Computed values

Q: What does DFT (PBE) give for Hg4TeSe3 (space group No. 215)?
A: The mean atomic volume is 32 Å³/atom.

Q: What does DFT (PBE) give for Sn6Mn6Hf (space group No. 191) (under biaxial strain of +1.5% in the (0001) plane)?
A: The perpendicular strain ε⊥ along the (0001) normal is -0.595 %.

Q: What does DFT (LDA) give for GaInN2 (space group No. 156) ((0001) plane strained biaxially by +1.5%, remaining dimensions unchanged)?
A: The mean nearest-neighbour (NN) spacing is 1.994 Å, the shortest bond length from In to its first coordination sphere is 2.104 Å and the longest In bond length in the first coordination shell is 2.169 Å.

Task: estimate the DFT (PBE) result for Mg2PBr (space group No. 160).
Answer: calculated direct band gap 0.447 eV

Q: What does WC give for PbSnBa2O6 (space group No. 225)?
A: The calculated band gap is 0.0 eV.

Q: What does r²SCAN+D4 give for GaIn3Se4 (space group No. 156)?
A: The hole eff. mass (directional harmonic avg.) is 0.211 mₑ.

Q: What does LAK give for bismuth oxytelluride (space group No. 139)?
A: The mean atomic volume is 21 Å³/atom.

Task: estimate the DFT (PBE) result for KH3F4 (space group No. 167) (ε_[1-100] = +1.5%, uniaxial).
Answer: mean ε_trans -0.808 %

Task: estimate the MACE-MPA-0 (machine-learned potential) result for FeTiO3 (space group No. 161).
Answer: mean atomic volume 11 Å³/atom
Experiment gives FeTiO3 (R-3) a volume of 10.53 Å³/atom (diffraction).

Q: What does SevenNet-l3i5 (machine-learned potential) give for Al2GaInAs2Sb2 (space group No. 6)?
A: The mean atomic volume is 28 Å³/atom.

Q: What does DFT (PBE) give for FeNaCs2F6 (space group No. 225) (remark: doubtful: it includes the strain energy of another functional's geometry)?
A: The ΔHf is -2.8 eV atom⁻¹.

Q: What does hybrid DFT (HSE06) give for Sn3Ge3Si2 (space group No. 156) (at p = 1.5 GPa) (remark: doubtful: the k-points may have missed a band edge, or a crossing of bands)?
A: The calculated band gap is 0.2 eV.